Calculations on Cd$_2$HgS$_2$Se (Imm2) with PW91 yield an average electron effective mass of 0.05 m₀.

Calculations on indium(II) telluride (C2/m) (biaxially strained by -0.75% in the (001) plane) with PBE+D3 (remark: doubtful: it relaxed to a cell whose proportions differ from the given one's by over 8%) yield a volume per atom of 33.3 Å³/atom. In experiments on unstrained InTe (Fm-3m), the volume is 29.22 Å³/atom (diffraction).

Calculations on Ta2W2CN (P2/m) with DFT-PBEsol yield a formation energy per atom of -0.47 eV atom⁻¹.

Calculations on delta-hafnium(III) nitride with RPBE+SOC yield a mean density of states in a window of roughly ±0.2 eV centred on E$_F$ of 0.317 states/eV per atom, a mean magnitude of the group velocity on the Fermi surface of 10.28 10⁵ m/s, a shear modulus (VRH average) of 145.7 GPa, a Young's modulus (Voigt–Reuss–Hill average) of 366.3 GPa, an elastic stiffness constant C$_{11}$ of 540.5 GPa and an elastic stiffness constant C$_{12}$ of 106.8 GPa. In the lab, it shows a shear modulus of 202 GPa (cubic), a Young's modulus of 464 GPa (NaCl type), a C11 of 679 GPa (rock salt) and a C12 of 119 GPa (295 K, neutron scattering).

Calculations on C$_4$NbTa$_3$ (Pm$\bar{3}$m) (under biaxial strain of +2.4% in the (001) plane, other dimensions fixed) with DFT (r2SCAN) (remark: doubtful: it includes the strain energy of another functional's geometry) yield a strain energy of 33.23 meV atom⁻¹.

Calculations on Co$_2$MnNi (Pmm2) with DFT-PBE yield a formation energy per atom of 0.05 eV atom⁻¹.

With MACE-MPA-0 (machine-learned potential), we obtain for CoCuGe$_2$Mn$_2$ (P$\bar{6}$m2) an elastic stiffness constant C$_{44}$ of 40.33 GPa, a Poisson's ratio (Hill) of 0.302, a polycrystalline longitudinal sound velocity of 4.910 km s⁻¹, a polycrystalline shear wave velocity of 2.615 km s⁻¹ and a Debye temperature from elastic constants of 368.0 K.

With PET-MAD-S 1.6+D3(BJ) (machine-learned potential), we obtain for elemental selenium (P3$_1$21) (remark: doubtful: it relaxed to a cell whose proportions differ from the given one's by over 8%) a compression modulus of 13 GPa. When it is measured, the bulk modulus is 9.1 GPa (hexagonal, 298 K).

Calculations on dhcp palladium with DFT-PBEsol (remark: without LO-TO splitting) yield an ω$_{max}$(Γ) of 230 cm-1.

Calculations on Tl₂CO (P3m1) with DFT-PBE yield a mean density of states in a window of roughly ±0.2 eV centred on E$_F$ of 0.224 states/eV per atom and a mean magnitude of the group velocity on the Fermi surface of 4.237 10⁵ m/s.

With r²SCAN+rVV10, we obtain for L21 AlFe$_2$Ta a volume per atom of 12.5 Å³/atom.

Calculations on Zr3Si3N8 (P-6) with DFT-PBEsol yield an average electron effective mass of 0.46 m₀.